Simulation summary

PBEsol predicts that Ge₃Sn in P-3m1 ((0001) biaxial strain, ε = +0.8%) (remark: without LO-TO splitting) has a highest-frequency Γ mode without LO–TO splitting of 252 cm⁻¹.

PBE predicts that GaP (gallium phosphide) in P6₃mc (same cell size and shape as InP) (remark: doubtful) has a C44 of 29.31 GPa, a Poisson's ratio (Hill) of -0.038, a longitudinal wave velocity of the polycrystalline aggregate of 4.407 km/s, an aggregate shear-wave velocity VS of 3.172 km/s and a Debye temperature ΘD from the average sound velocity of 342.7 K. In the lab, unstrained GaP (F-43m) shows a Poisson's ratio of 0.305 (298 K), a longitudinal speed of sound of 6.3 km/s and a transverse speed of sound of 3.75 km/s. In the lab, unstrained GaP (zincblende, F-43m) shows a Debye temperature of 468 K.

PBE+U gives LiCoTaO₄ (lithium cobalt tantalum oxide) in P4₃22 a V/N of 11 Å^3/atom.

PBE+D3(BJ) gives W₂Re₂S₇Se in P3m1 a V/N of 17 Å^3/atom.

r2SCAN+rVV10 predicts that HfS₃ (hafnium trisulfide) in P2₁/m ((001) biaxial strain, ε = +3%) has an E_strained − E_unstrained of 16.93 meV/atom and an avg. in-plane stress (+ = tension) of 4.305 GPa.

PBEsol gives an atomically thin sheet of GeSb₂Se₄ (remark: doubtful) an electron affinity of 5.5 eV.

revPBE gives GeScInSe₄ in I-4m2 (ε_biax = +3% in the (001) plane, all other strains zero) (remark: doubtful) a density of states within about 0.2 eV of the Fermi energy of 0.304 states/eV per atom.

PET-OMat-S (machine-learned potential) predicts that TiMn2NbO8 in Cmmm (remark: not the ground state) has a lowest optical phonon frequency at Γ (imaginary shown as negative) of -229.8 cm⁻¹.

HSE06@PBE gives rhombohedral double perovskite Ba₂BiTaO₆ ((0001) biaxial strain, ε = -2%) a calculated energy gap of 3.7 eV. As measured, Ba2BiTaO6 (R-3) has a band gap of 3.2 eV (film, 40 nm, optical absorption).

MACE-MPA-0 (machine-learned potential) predicts that Pb2InSbO6 in P4/mmm (remark: without LO-TO splitting) has a highest-frequency Γ mode without LO–TO splitting of 682 cm⁻¹.

PW91 gives WMoC₂ (tungsten molybdenum carbide) in Pmm2 (uniaxial strain ε = +0.8% along [010]) a density of states within about 0.2 eV of the Fermi energy of 0.191 states/eV per atom and an average Fermi velocity of 4.825 10⁵ m/s.

r2SCAN predicts that NaFeO₂ (sodium ferrite) in C2/m (remark: doubtful) has a maximum local spin moment of 4.070 Bohr magnetons. In the lab, NaFeO2 (β, Pna21) shows an ordered moment of 4.2 μB (for Fe, 290 K).

revTPSS predicts that TlFeO₃ (thallium iron oxide) in R-3c ((10-10) biaxial strain, ε = -1%) has a density of states within about 0.2 eV of the Fermi energy of 0.436 states/eV per atom, a spin polarization around the Fermi energy of -44.80 % and a maximum local spin moment of 2.846 Bohr magnetons.

HSE06@PBE gives an atomically thin sheet of Bi₂Br₃I₃ (remark: doubtful) an electron affinity of 3.9 eV.

SCAN predicts that Ca3Mn2O8 in R-3m (remark: doubtful: it includes the strain energy of another functional's geometry) has a formation enthalpy of -2.5 eV atom⁻¹.

PET-OMat-S (machine-learned potential) predicts that PdAu₃In intermetallic in P3m1 has a lowest optical phonon frequency at Γ (imaginary shown as negative) of 32.62 cm⁻¹.

PBEsol gives MnFeNi₂ intermetallic in Pmmm (ε_biax = +2% in the (001) plane, all other strains zero) a magnetization M of 0.0 Bohr magnetons per atom.

PBEsol predicts that Ta₂CSi in Pmc2₁ has a density of states within about 0.2 eV of the Fermi energy of 0.306 states/eV per atom.

HSE06 predicts that an atomically thin sheet of TiSeTe has an electron affinity of 5.1 eV.

CHGNet 0.3.0 (machine-learned potential) gives GeSiO4 in Pmn21 (+3% shear strain between [001] and [100]) a lowest optical phonon frequency at Γ (imaginary shown as negative) of 155.4 cm⁻¹.

PBEsol gives Sn₂ZrTiO₆ (tin zirconium titanium oxide) in P4/mmm (at 4 GPa) a calculated Eg^dir of 1.078 eV.

PBE predicts that La₂ScNb intermetallic in Pmm2 (remark: doubtful) has an average Fermi velocity of 2.441 10⁵ m/s.

HSE06@PBE predicts that ZrSiO₄ (zirconium silicate) in Cmmm has a calculated Eg^dir of 3.345 eV.

PBE predicts that GaAl₂As₃ (gallium aluminum arsenide) in I-4m2 ((001) biaxial strain, ε = +2%) has a lowest optical phonon frequency at Γ (imaginary shown as negative) of 80.50 cm⁻¹.